Calculated properties

compound, symmetry, system, method, remark, result, observed
3R-TaS2, #160, "isolated sheet, 4-layer stack", r2SCAN+D3(BJ), -, WF 6.08 eV, TaS2 (P63/mmc): work function 5.6 eV
SnGe, #216, "neutral Sn vacancy (V(Sn)), 32-atom supercell, Sn-rich conditions", GGA-PBE, -, formation energy 2.60 eV, -
Ni3SnPbS2, #166, -, RPBE, -, volume 18.6 Å³ per atom, -
2H-MoTe2, P63/mmc, "neutral Mo vacancy, under +2% of biaxial strain in the (0001) plane, 24-atom cell", rev-vdW-DF2, -, mean radial displacement of the defect's first coordination shell (positive outward) -0.044 Å; maximum displacement of a host atom from its unrelaxed position 0.062 Å, -
rock-salt AgCl, Fm-3m, "(001) surface, 8.2 Å film", r²SCAN, -, calculated electronic band gap 1.60 eV, "bulk AgCl (rock-salt, Fm-3m): band gap 3.2 eV (300 K, indirect)"
WMo3, #166, -, GGA-PBE, -, mean density of states in a window of roughly ±0.2 eV centred on EF 0.586 states/eV per atom; average electron speed at the Fermi level 7.382 10⁵ m/s, -
spinel Mn2TiO4, #227, -, GGA-PBEsol, not the ground state, crystallographic density Dx 4.669 g cm⁻³; nearest-neighbor distance averaged over all atoms 1.940 Å; unit-cell parameter a 8.577 Å; average distance between Mn and its 6 nearest neighbours 2.143 Å, "density 4.49 g/cm³ (β, cubic spinel, X-ray density), a = 8.69 Å (H1_1 (spinel type), diffraction)"
VSiC2, #156, -, SevenNet-0 (machine-learned potential), -, C44 40.39 GPa; VRH Poisson's ratio 0.373, -
VCo2Ni, #166, -, r²SCAN, doubtful, mean density of states in a window of roughly ±0.4 eV centred on EF 0.621 states/eV per atom; spin polarization near the Fermi level -52.03 %; max. atomic spin moment ms 1.119 Bohr magnetons, -
CrCl3, -, sheet, PW91, -, E_vac − E_CBM 5.06 eV, -
Hf2Ti2AuZn, #8, -, optB88-vdW, doubtful: it includes the strain energy of another functional's geometry, ΔH_mix relative to Hf4AuZn (C2/m) and Ti4AuZn (C2/m) 12.87 meV atom⁻¹, -
ScSb3SeTe5, -, sheet, GGA-PBE, doubtful, E_vac − E_CBM 4.05 eV, -
(010)-oriented Ca2Si2As3Br3 surface, #8, t_film = 8.2 Å, GGA-PBEsol, -, surface energy σ 0.12 J m-2, -
In2SbI, #186, "isolated sheet, 1L nanosheet", r²SCAN, doubtful, E_vac − E_CBM 3.74 eV, -
RuNi, -, "film with its surfaces parallel to the (110) planes, thickness ≈ 9 Å, indexed as {100} in the underlying cubic cell, Fe substituted for the outermost Ru", PW91, -, net spin moment 0.82 Bohr magnetons per atom, -
In4Sb3As, #215, "Sn replacing In (Sn(In)), Sn doping level: 6.25%", r²SCAN, -, unit-cell parameter a 6.469 Å; ⟨d⟩ from the doped site to its 4 NNs 2.818 Å; ΔV_atom/V_atom 0.887 %, -
GeSi3O8, #47, -, SevenNet-0 (machine-learned potential), -, volume 8.5 Å³ per atom, -
HfZr3N4, #2, -, TPSS, -, mean density of states in a window of roughly ±0.4 eV centred on EF 0.314 states/eV per atom, -
RhNiAs, #129, -, GGA-PBE, -, mean density of states in a window of roughly ±0.2 eV centred on EF 0.158 states/eV per atom, -
(110)-oriented Nb2SiC surface, #123, t_film = 4.8 Å, GGA-PBE, -, WF 4.53 eV, -
(001)-oriented Mn2SiGe surface, #4, t_film = 13.8 Å, r²SCAN, -, mean density of states in a window of roughly ±0.2 eV centred on EF 0.391 states/eV per atom; spin polarization near the Fermi level -32.77 %; max. atomic spin moment ms 3.317 Bohr magnetons, -
MoSeTe, #164, "isolated sheet, 3-layer stack", HSE06@PBE, doubtful, E_vac − E_CBM 4.09 eV, -
ScNbPTe2, #160, "isolated sheet, 3-layer stack", LDA, doubtful, WF 4.86 eV, -
Chevrel-phase BaMo6S8, -, -, MS2, -, mean density of states in a window of roughly ±0.4 eV centred on EF 0.475 states/eV per atom, -